Simulation summary

formula	space group	case	method	remark	result	observed
NaHg2GaS4	I-42m	-	r2SCAN0+SOC	-	volume per atom 24 Å³ per atom	-
BaRu	P63/mmc	-	TM	-	density of states N(E) averaged over approximately EF ± 0.2 eV 1.508 states/eV per atom; Fermi-surface average of vF 3.340 10⁵ m/s	-
TiNiCuAl	P-6m2	-	EAM (force field)	-	single-crystal elastic constant C44 19.17 GPa; Poisson's ratio (Voigt–Reuss–Hill average) 0.372; polycrystalline longitudinal sound velocity 4.439 km s⁻¹; vt (polycrystal) 2.005 km s⁻¹; elastic Debye temperature θD 272.1 K	-
MgZn2Cd2Te5	P1	-	PET-OMat-S (machine-learned potential)	-	B0 37 GPa	-
HfReSn2S8	C2/m	-	r2SCAN	-	formation enthalpy -0.7 eV atom⁻¹	-
SrMoO4	P4/nbm	-	PET-MAD-S 1.6+D3(BJ) (machine-learned potential)	-	volume per atom 14 Å³ per atom	SrMoO4 (I41/a): volume = 14.55 Å³/atom (diffraction)
BaAg2Sn2	I4/mmm	-	optB88-vdW	-	density of states N(E) averaged over approximately EF ± 0.2 eV 0.384 states/eV per atom	-
Sn3As2SeS5	P1	+1% biaxial strain in the (010) plane	PBEsol	-	E_strained − E_unstrained 0.614 meV per atom; average in-plane stress (tensile positive) 0.393 GPa	-
Ba2Pb2As2O	I4/mmm	on the lattice of Ba2Ca2As2O	HSE06	-	density of states N(E) averaged over approximately EF ± 0.2 eV 0.066 states/eV per atom	-
NbV2Au9	P-3m1	-	optB86b-vdW	-	density of states N(E) averaged over approximately EF ± 0.4 eV 1.262 states/eV per atom; spin polarisation in the vicinity of the Fermi level 24.70 %; maximum local spin moment 2.509 μB	-
GaAlN2	I-42d	+0.8% (100) biaxial strain	PBEsol on HSE06 bands + spin-orbit coupling	-	electron mobility averaged over all directions at room temperature 1019 cm²/(V s); average electron mobility in the strained plane at room temperature 1012 cm²/(V s); μe,⊥(300 K) along the strain-plane normal 1034 cm²/(V s)	Al0.5Ga0.5N (alloy, P63mc): electron mobility = 74 cm²/(V s) (film, 4.4e+18 carriers per cm³, n-type, Si-In co-doped)
InMnVF6	P312	-	PBEsol	-	Voigt–Reuss–Hill shear modulus 11.11 GPa; VRH Young's modulus 30.11 GPa; single-crystal elastic constant C11 69.31 GPa; single-crystal elastic constant C12 44.56 GPa; single-crystal elastic constant C13 23.31 GPa; single-crystal elastic constant C33 31.81 GPa	-
Fr2PI4Br	I4mm	-	HSE06	-	Γ-point frequency of the computational cell's topmost phonon branch 377.5 cm⁻¹; energy relative to the composition-weighted average of Fr2PBr5 and Fr2PI5 in their I4mm forms -0.261 meV per atom	-
BaSn2O3	C2/c	-	r2SCAN	-	formation enthalpy -2.0 eV atom⁻¹	-
In2Ga3P5	R3m	-	r2SCAN50	-	calculated smallest valence-to-conduction band gap at the same k-point 4.035 eV	Ga0.6In0.4P (alloy, F-43m): optical gap = 1.85 eV (continuous film 3-3.5 nm thick on GaP(111), made by In ion implantation and annealing, optical absorption edge extrapolation)
TiAuIn2	P4/mmm	-	HSE06	-	softest optical mode frequency at q = 0 (negative if unstable) 55.65 cm⁻¹	-
Hf2In2N	R-3m	-	r2SCAN	-	lattice constant a 3.250 angstrom; c-axis lattice parameter 30.59 angstrom; ρ_calc 10.70 g/cm³; mean distance to the closest neighbouring atom 2.486 angstrom; shortest center-to-vertex distance in the N coordination polyhedron 2.251 angstrom; distance from nitrogen to the furthest atom in its first coordination sphere 2.251 angstrom	-
YGaTe3	Cmc21	-	r2SCAN+D3(BJ)	-	volume per atom 34 Å³ per atom	-
vacancy-ordered double perovskite rubidium hexabromoplatinate	-	-	LDA	-	volume per atom 29 Å³ per atom	-
In2Al2N3P	Cm	-	PET-MAD-S 1.6 (machine-learned potential)	without LO-TO splitting	highest Γ-point phonon frequency 686 cm⁻¹	-
TaRh2Zn	P4/mmm	-	vdW-DF2	-	B0 142 GPa	-
SnAu2InSb2	P-4m2	-	r2SCAN-L	-	volume per atom 26 Å³ per atom	-
AgScGeS4	I-4	-	HSE06	-	formation enthalpy -0.9 eV atom⁻¹	-
Hg2Zn3Se2Te3	R3m	-	PET-MAD-S 1.6 (machine-learned potential)	-	Voigt–Reuss–Hill shear modulus 19.92 GPa; VRH Young's modulus 52.30 GPa; single-crystal elastic constant C11 74.50 GPa; single-crystal elastic constant C12 31.62 GPa; single-crystal elastic constant C13 28.95 GPa; single-crystal elastic constant C33 92.53 GPa	-
Ba3MoO6	C2/m	+0.75% (001) biaxial strain	r2SCAN	-	softest optical mode frequency at q = 0 (negative if unstable) 60.48 cm⁻¹; ⟨ε∞⟩ 4.460; directionally averaged long-wavelength refractive index 2.112	-
rubidium iodate	Pmn21	-	HSE06	-	ρ_calc 4.497 g/cm³; mean distance to the closest neighbouring atom 2.062 angstrom; lattice constant a 6.461 angstrom; length of lattice vector b 4.563 angstrom; c-axis lattice parameter 6.521 angstrom; Rb-site bond length averaged over the 12 nearest neighbours 3.272 angstrom	RbIO3 (perovskite type): density = 4.68 g/cm³ (X-ray cell volume)
Mg2LiGaS4	I-42m	-	PET-MAD-S 1.6 (machine-learned potential)	-	B0 51 GPa	-
Sc2PtAg	P4/mmm	on the lattice of Sc2NiAg	HSE12s	-	calculated band-gap energy 0.0 eV	-
MgTi2Zr	P4mm	-	WC	-	volume per atom 19 Å³ per atom	-
Cu2HgZrSe2Te2	Fmm2	-	HSE06	-	calculated smallest valence-to-conduction band gap at the same k-point 1.067 eV	-
calcium pyrovanadate	P-1	uniaxial [010] strain of +3%	PBEsol	without LO-TO splitting	highest Γ-point phonon frequency 909 cm⁻¹	-
monoclinic zinc tungstate	-	-	HSE06	without LO-TO splitting	highest Γ-point phonon frequency 927 cm⁻¹	highest zone-centre phonon = 906.9 cm⁻¹ (wolframite, 298 K, highest Raman-active mode, Ag; infrared modes not listed, Raman spectroscopy)